When orthorhombic ZrTiSi$_{4}$ [F222] is calculated with r2SCAN, the cell volume per atom is 15.4 Å³/atom.

We ran PBEsol on rock-salt zinc monoselenide and found that its cell volume per atom is 18.3 Å³/atom. In experiments on ZnSe (F-43m), the volume is 22.76 Å³/atom (diffraction).

We ran r2SCAN on AgAl [P63/mmc] and found that its cell volume per atom is 16.5 Å³/atom. When AgAl (R-3m) is measured, the volume is 17.18 Å³/atom (diffraction).

We ran PET-OMat-S+D3(BJ) (machine-learned potential) on ScGaN2 [R3m] and found that its cell volume per atom is 13.0 Å³/atom.

When L12 TaCo3 [Pm-3m] (+2% uniaxial strain along [001]) is calculated with PET-OMat-S (machine-learned potential), the cell volume per atom is 12.1 Å³/atom. When unstrained TaCo3 (Pm-3m) is measured, the volume is 12.36 Å³/atom (diffraction).

We ran GFN1-xTB (tight binding) on alpha-elemental tin [Fd$\bar{3}$m] (uniaxially strained by +1% along [111]) and found that its cell volume per atom is 34.6 Å³/atom. As measured, unstrained Sn (Fd-3m) has a volume of 34.19 Å³/atom (diffraction).

When Li3La [Pm-3m] is calculated with PBE, the cell volume per atom is 27.3 Å³/atom.

When beta-brass (CuZn) [Pm-3m] is calculated with revTPSS, the cell volume per atom is 12.0 Å³/atom. When it is measured, the volume is 12.77 Å³/atom (diffraction).

When tetragonal YGaN$_{2}$ [P$\bar{4}$m2] (pressurized to 2.5 GPa) is calculated with PET-MAD-S 1.6 (machine-learned potential), the cell volume per atom is 14.3 Å³/atom.

We ran PET-OMAD-S (machine-learned potential) on tetragonal GaInN$_{2}$ [P$\bar{4}$m2] and found that its cell volume per atom is 13.3 Å³/atom.

When wurtzite CdS [P63mc] is calculated with PBEsol, the cell volume per atom is 24.8 Å³/atom. In experiments on it, the volume is 25.12 Å³/atom (diffraction).

When hexagonal close-packed osmium (pressurized to 3 GPa) is calculated with PBEsol, the cell volume per atom is 13.8 Å³/atom. Experimentally, Os (P63/mmc) at ambient pressure has a volume of 13.99 Å³/atom (diffraction).

We ran PET-OMAD-S (machine-learned potential) on tetragonal Ga$_{3}$AlP$_{4}$ [I$\bar{4}$2m] and found that its cell volume per atom is 20.2 Å³/atom.

We ran BLYP on trigonal AlB$_{2}$N$_{2}$P [P3m1] (biaxially strained by -2% in the (0001) plane) and found that its cell volume per atom is 9.8 Å³/atom.

When 2H-SiC [P63mc] (+1.5% biaxial strain in the (10-10) plane) is calculated with PBEsol, the cell volume per atom is 10.6 Å³/atom. Experimentally, unstrained SiC (P63mc) has a volume of 10.34 Å³/atom (diffraction).

We ran GFN1-xTB (tight binding) on hexagonal-diamond germanium [P6$_{3}$/mmc] and found that its cell volume per atom is 24.3 Å³/atom. As measured, Ge (Fd-3m) has a volume of 22.64 Å³/atom (298 K, diffraction).

We ran PET-MAD-S 1.6 (machine-learned potential) on tetragonal Zn$_{2}$SeTe [P$\bar{4}$m2] (pressurized to 2 GPa) and found that its cell volume per atom is 24.7 Å³/atom.

When tetragonal Ca$_{2}$ZnN$_{2}$ [I4/mmm] (pressurized to 16 GPa) is calculated with PBEsol, the cell volume per atom is 13.6 Å³/atom. Experimentally, Ca2ZnN2 (I4/mmm) at ambient pressure has a volume of 16.26 Å³/atom (diffraction).

We ran GFN1-xTB (tight binding) on alpha-gallium mononitride (biaxially strained by +1.5% in the (0001) plane) and found that its cell volume per atom is 13.3 Å³/atom. As measured, unstrained GaN (P63mc) has a volume of 11.52 Å³/atom (diffraction).

When Na2O [Fm-3m] (at 15 GPa) is calculated with PBE+D3, the cell volume per atom is 11.4 Å³/atom. In experiments on Na2O (Fm-3m) at ambient pressure, the volume is 14.25 Å³/atom (diffraction).

We ran LDA on tetragonal ScAg$_{4}$ [I4/m] and found that its cell volume per atom is 16.5 Å³/atom. Measurements on it find a volume of 17.58 Å³/atom (diffraction).

We ran PBE on SnSiO4 [Cmmm] and found that its cell volume per atom is 10.3 Å³/atom.

We ran AM05 on hexagonal YSeH [P$\bar{6}$m2] (uniaxially strained by +0.8% along [11$\bar{2}$0]) and found that its cell volume per atom is 16.3 Å³/atom.

When layered LiRhO$_{2}$ [R$\bar{3}$m] (uniaxially strained by +0.8% along [11$\bar{2}$0]) is calculated with PET-OMat-S (machine-learned potential), the cell volume per atom is 9.7 Å³/atom.

We ran PET-OMat-S (machine-learned potential) on zinc-blende SiGe (pressurized to 1.5 GPa) and found that its cell volume per atom is 21.5 Å³/atom.

When cubic LuIn$_{3}$ [Pm$\bar{3}$m] is calculated with PET-OMAD-S (machine-learned potential), the cell volume per atom is 23.2 Å³/atom. In experiments on it, the volume is 23.59 Å³/atom (diffraction).

We ran PET-MAD-S 1.6 (machine-learned potential) on tetragonal HfTi$_{3}$C$_{4}$ [P4/mmm] and found that its cell volume per atom is 10.8 Å³/atom.

We ran PBEsol on Nb$_{2}$CGa MAX phase and found that its cell volume per atom is 14.2 Å³/atom.

When TaZrC2 [P4/mmm] is calculated with PET-MAD-S 1.6 (machine-learned potential), the cell volume per atom is 12.0 Å³/atom.

We ran r2SCAN+SOC on tetragonal Si$_{2}$N [P4$_{2}$/mnm] and found that its cell volume per atom is 22.9 Å³/atom.

When rock-salt caesium chloride [Fm$\bar{3}$m] is calculated with r2SCAN, the cell volume per atom is 42.9 Å³/atom. When CsCl (Fm-3m) is measured, the volume is 43.24 Å³/atom (diffraction).

When rock-salt potassium fluoride is calculated with rSCAN, the cell volume per atom is 18.6 Å³/atom. Experiment gives KF (Fm-3m) a volume of 19.11 Å³/atom (diffraction).